Computed values

At the r2SCAN level, CaHfO3 in I4/mcm (remark: has imaginary modes; without LO-TO splitting) shows a highest-frequency Γ mode without LO–TO splitting of 851 cm-1.
According to r2SCAN, Cd4Be3Si3O12Te in P-43n (remark: without LO-TO splitting) has a highest-frequency Γ mode without LO–TO splitting of 1022 cm-1.
According to r2SCAN+rVV10, BaLaAgTe2Se in Cmcm, no. 63 (remark: without LO-TO splitting) has a highest-frequency Γ mode without LO–TO splitting of 160 cm-1.
At the r2SCAN+U level, Sr2FeGaO5 in Cmc2_1, no. 36 (remark: without LO-TO splitting) shows a highest-frequency Γ mode without LO–TO splitting of 689 cm-1.
At the r2SCAN level, RuOF3 in P212121 (remark: without LO-TO splitting) shows a highest-frequency Γ mode without LO–TO splitting of 856 cm-1.
According to r2SCAN+rVV10, PdGeS3 in C2/m (remark: without LO-TO splitting) has a highest-frequency Γ mode without LO–TO splitting of 429 cm-1.
At the r2SCAN+rVV10 level, bismuth-IV (remark: has imaginary modes; without LO-TO splitting) shows a highest-frequency Γ mode without LO–TO splitting of 85 cm-1. As measured, Bi (rhombohedral, R-3m) has a highest zone-centre phonon of 90 cm⁻¹ (single crystal, 300 K, Raman scattering).
At the r2SCAN level, Sr3P2O2S6 in P-3m1, no. 164 (remark: has imaginary modes; without LO-TO splitting) shows a highest-frequency Γ mode without LO–TO splitting of 1105 cm-1.
According to r2SCAN, bismuth niobate (BiNbO4) in C2/c, no. 15 (remark: has imaginary modes; without LO-TO splitting) has a highest-frequency Γ mode without LO–TO splitting of 869 cm-1. When BiNbO4 (Pnna) is measured, the highest zone-centre phonon is 894 cm⁻¹ (powder, Raman scattering at room temperature).
According to r2SCAN, Bi2O3 in P42/nmc (remark: has imaginary modes; without LO-TO splitting) has a highest-frequency Γ mode without LO–TO splitting of 652 cm-1.
At the r2SCAN level, Sr2RhZrO6 in P-1, no. 2 (remark: has imaginary modes; without LO-TO splitting) shows a highest-frequency Γ mode without LO–TO splitting of 802 cm-1.
At the r2SCAN+U level, CaV2O5 in Pmmn, no. 59 (remark: without LO-TO splitting) shows a highest-frequency Γ mode without LO–TO splitting of 943 cm-1. Measurements on CaV2O5 (Pmmn) find a highest zone-centre phonon of 956 cm⁻¹ (unpolarized infrared reflectivity).
According to r2SCAN, La2BiO5 in P2_1/c, no. 14 (remark: has imaginary modes; without LO-TO splitting) has a highest-frequency Γ mode without LO–TO splitting of 596 cm-1.
At the r2SCAN+rVV10 level, Sr6Te3SeS2 in C2/m, no. 12 (remark: without LO-TO splitting) shows a highest-frequency Γ mode without LO–TO splitting of 194 cm-1.
At the r2SCAN level, LaBiO3 in Pnma, no. 62 (remark: without LO-TO splitting) shows a highest-frequency Γ mode without LO–TO splitting of 543 cm-1.
At the r2SCAN level, Mg2SbN in P63/mmc (remark: without LO-TO splitting) shows a highest-frequency Γ mode without LO–TO splitting of 506 cm-1.